PET-OMat-S (machine-learned potential) gives NbReS2Se2 (P-6m2, hexagonal) (remark: doubtful: it includes the strain energy of another functional's geometry) a heat of formation of -0.6 eV/atom.
LAK gives LuYAl2O6 (P4/mmm, tetragonal) (P = 6 GPa) a directionally averaged hole effective mass (harmonic mean) of 0.761 m₀.
r²SCAN gives a 2D sheet of ScTeCl (strained +3% along both in-plane axes) a lowest Γ-point phonon frequency excluding acoustic modes (imaginary reported as negative) of 116.7 cm^-1.
HSE06 predicts that ScCu2InO4 (P-3m1, trigonal) has a calculated direct band gap of 2.898 eV.
r²SCAN predicts that BaAlSn (P-6m2, hexagonal) (remark: without LO-TO splitting) has a highest phonon wavenumber at q = 0 (without LO–TO splitting) of 311 cm^-1.
r²SCAN predicts that cubic BP (under biaxial strain of -3% in the (111) plane) has a total energy per atom referenced to zero strain of 33.70 meV per atom and a direction-averaged in-plane stress σip (positive for tension) of -15.79 GPa.
optB86b-vdW gives CoMnCSe (Pmn21, orthorhombic) an electronic DOS in a window of about ±0.2 eV centered on the Fermi energy of 0.480 states/eV per atom, a spin polarization P close to the Fermi level of 25.58 % and a largest atomic spin magnetic moment of 1.998 Bohr magnetons.
PET-OMAD-S+D3(BJ) (machine-learned potential) gives SiO2 (Fd-3m) a lowest Γ-point phonon frequency excluding acoustic modes (imaginary reported as negative) of -94.33 cm^-1.
GGA-PBE gives TiSnPt2S8 (C2/m) (+1.2% biaxial strain in the (001) plane) a me* of 0.41 m₀.
Experimentally, C (P63/mmc) has a volume of 5.56 Å³/atom (diffraction). LCBOP (force field) predicts that hexagonal diamond (C) has a volume of 6 Å^3/atom.
GGA-PBEsol predicts that CdInAlO4 (R3m, rhombohedral) (biaxially strained by +1.5% in the (0001) plane, cell otherwise fixed) (remark: doubtful) has a relative permittivity εr (electronic contribution, averaged over directions) of 4.734 and a static refractive index n(0) averaged over directions of 2.176.
GGA-PBEsol predicts that B8N7P (Pm) has a calculated direct band gap of 0.266 eV.
PET-OMat-S (machine-learned potential) predicts that Fe3Ag3Se4 (Cm) has a Hill shear modulus of 16.56 GPa and a VRH Young's modulus of 44.68 GPa.
As measured, unstrained AgZn (Pm-3m) has a C11 of 101.9 GPa (ultrasonic pulse-echo data of Matsuo 1980). optB88-vdW gives AgZn (Pm-3m) (on the lattice of HfZn) an electronic DOS in a window of about ±0.2 eV centered on the Fermi energy of 0.272 states/eV per atom, an avg. Fermi velocity vF of 14.30 10⁵ m/s, a Hill shear modulus of 10.46 GPa, a VRH Young's modulus of 29.24 GPa, a C11 of 49.33 GPa and a C12 of 46.86 GPa.
GGA-PBEsol predicts that Mg2CoZnO4 (P4mm) (remark: not the ground state) has a heat of formation of -1.9 eV/atom.
PET-OMAD-S+D3(BJ) (machine-learned potential) predicts that Cs5RbBr6 (P2/m, monoclinic) (-1.6% uniaxial deformation along [100]) has a total energy per atom referenced to zero strain of 0.847 meV per atom and an axial stress under uniaxial loading (tensile positive) of -0.495 GPa.
GGA-PBEsol gives Pt7Si4 (Imm2, orthorhombic) (P = 8 GPa) a longest Si–X distance (X = first-shell neighbor) of 3.035 Å and a relative volume change of -3.222 %.
Experiment gives NiWO4 (P2/c) an ordered moment of 2.25 μB (for Ni, by neutron diffraction, on a single crystal). PBEsol+U predicts that monoclinic NiWO4 (+0.75% uniaxial deformation along [001]) has a largest atomic spin magnetic moment of 1.791 Bohr magnetons.
GGA-PBEsol gives rutile MnF2 (P42/mnm, tetragonal) (under biaxial strain of +1.2% in the (001) plane) (remark: not the ground state) a net magnetization of 1.7 μB per atom.
As measured, Nb (Im-3m) has a volume of 17.98 Å³/atom (diffraction). GGA-PBEsol predicts that Nb (Fm-3m) has a volume of 18 Å^3/atom.
GGA-PBE gives Fe2IrPd5 (I4/mmm, tetragonal) (P = 8 GPa) an electronic DOS in a window of about ±0.2 eV centered on the Fermi energy of 0.908 states/eV per atom, a spin polarization P close to the Fermi level of -27.33 % and a largest atomic spin magnetic moment of 3.174 Bohr magnetons.
GGA-PBEsol gives hexagonal MoP (-2.4% uniaxial deformation along [0001]) a lowest Γ-point phonon frequency excluding acoustic modes (imaginary reported as negative) of 416.6 cm^-1.
LDA gives WMo3Se8 (Pmm2, orthorhombic) (under biaxial strain of -1.5% in the (010) plane) a calculated Eg of 0.9 eV.
GGA-PBEsol gives CuZr (Cm, monoclinic) (under biaxial strain of +1.2% in the (100) plane) an electronic DOS in a window of about ±0.2 eV centered on the Fermi energy of 0.994 states/eV per atom, a total energy per atom referenced to zero strain of 1.401 meV per atom and a direction-averaged in-plane stress σip (positive for tension) of 1.186 GPa.
PET-OMat-S (machine-learned potential) predicts that Ti4NiP (P4/mcc, tetragonal) (remark: without LO-TO splitting) has a highest phonon wavenumber at q = 0 (without LO–TO splitting) of 372 cm^-1.
HSE06@PBE gives GeSi2O6 (C2, monoclinic) (under biaxial strain of +0.5% in the (010) plane) a calculated direct band gap of 6.450 eV.
GGA-PBE predicts that a 2D sheet of AsSbS3 has a mean 2D Young's modulus of 72.97 N/m.
GFN1-xTB (tight binding) gives ZrS2 (Fm-3m, cubic) an electronic DOS in a window of about ±0.2 eV centered on the Fermi energy of 0.646 states/eV per atom, an avg. Fermi velocity vF of 1.246 10⁵ m/s, a Hill shear modulus of 29.05 GPa, a VRH Young's modulus of 77.74 GPa, a C11 of 149.1 GPa and a C12 of 45.38 GPa.
LDA predicts that NbW3Te8 (P-6m2, hexagonal) (remark: doubtful: it includes the strain energy of another functional's geometry) has a heat of formation of -0.2 eV/atom.
LDA predicts that V2SSe2 (P-3m1, trigonal) (P = 1 GPa) has a largest atomic spin magnetic moment of 1.355 Bohr magnetons.
PET-OMat-S (machine-learned potential) gives Sr2AgCrO4 (P4/mmm, tetragonal) (remark: not the ground state) a volume of 15 Å^3/atom.
r²SCAN gives GeSi13 (R3, rhombohedral) a length of lattice vector a of 10.21 Å, a cell length c of 9.453 Å, a density of 2.555 g/cc and a mean nearest-neighbor separation of 2.358 Å.